vacancy-ordered double perovskite cesium hexabromotellurate
functional: PBEsol
calculated band gap: 1.92 eV
experiment: optical gap = 1.9 eV (powder, absorption edge)

copper diphosphide (#14)
functional: r2SCAN0
calculated band gap: 2.35 eV
experiment: band gap = 1.55 eV (optical absorption edge at room temperature)

matlockite-type barium fluoride chloride (#129)
functional: r2SCAN0
calculated band gap: 7.88 eV

NaCl-type barium monoxide, at the r2SCAN geometry
functional: r2SCAN with spin-orbit coupling
calculated band gap: 2.34 eV
experiment: band gap = 4.0 eV (rocksalt)

B₆Na₃O₁₃V (#19)
functional: r2SCANh
calculated band gap: 4.87 eV

LBO (LiB3O5) (Pna21), on the r2SCAN structure
functional: G₀W₀@r2SCAN
calculated band gap: 9.96 eV
experiment: band gap = 7.75 eV (298 K, direct)

orthorhombic ZnSiN2 (Pna21)
functional: PBE0
calculated band gap: 5.56 eV

Cs₅P₅Se₁₂ (#81)
functional: B3LYP
calculated band gap: 2.72 eV
experiment: optical gap = 2.17 eV (approximate absorption edge)

cryolite-type potassium hexafluoroyttrate (#14)
functional: PBE
calculated band gap: 6.47 eV

cubic calcium titanium oxide
functional: r2SCANh
calculated band gap: 3.18 eV
experiment: CaTiO3 (perovskite, Pnma): band gap = 3.5 eV (approximate)

cubic titanium tetrabromide
functional: PBE0
calculated band gap: 4.90 eV

CsO₈Te₃Y (#148)
functional: PBE0
calculated band gap: 5.45 eV

cubic zirconium tungstate (#198), at the r2SCAN geometry
functional: LC-ωPBE
calculated band gap: 10.74 eV
experiment: band gap = 4.0 eV

InPS4 (I-4)
functional: HSEsol
calculated band gap: 3.50 eV
experiment: band gap = 3.44 eV

ZnCo2O4 (Fd-3m), on the r2SCAN+U structure
functional: HISS
calculated band gap: 5.06 eV
experiment: ZnCo2O4 (Fd-3m): band gap = 1.3 eV (film, x-ray photoemission and absorption with optical spectroscopy)

ZnTa2O6 (P42/mnm)
functional: B3LYP
calculated band gap: 4.70 eV
experiment: ZnTa2O6 (Pbcn): band gap = 4.36 eV

MnP-type iridium monosilicide
functional: r2SCANh
calculated band gap: 0.00 eV

AgTe (#62), lattice parameters and atomic positions from r2SCAN+rVV10
functional: mBJ
calculated band gap: 0.62 eV
experiment: band gap = 0.73 eV (orthorhombic)

Bi2ZnB2O7 (Pba2), on the r2SCAN structure
functional: CAM-B3LYP
calculated band gap: 6.63 eV
experiment: Bi2ZnB2O7 (phase not stated): band gap = 3.03 eV

monoclinic hafnium dioxide
functional: r²SCAN
calculated band gap: 4.60 eV
experiment: band gap = 5.8 eV (monoclinic)

CABB (#225), lattice parameters and atomic positions from r2SCAN+rVV10
functional: B3LYP
calculated band gap: 2.40 eV
experiment: optical gap = 1.87 eV (an indirect gap, at room temperature, from the optical absorption onset)

antifluorite disodium oxide
functional: B3LYP
calculated band gap: 3.86 eV

zinc(II) selenide
functional: revTPSS
calculated band gap: 1.44 eV
experiment: band gap = 2.7 eV (zincblende, 298 K)

CuN3 (I41/a), on the r2SCAN structure
functional: CAM-B3LYP
calculated band gap: 5.13 eV
experiment: band gap = 4.17 eV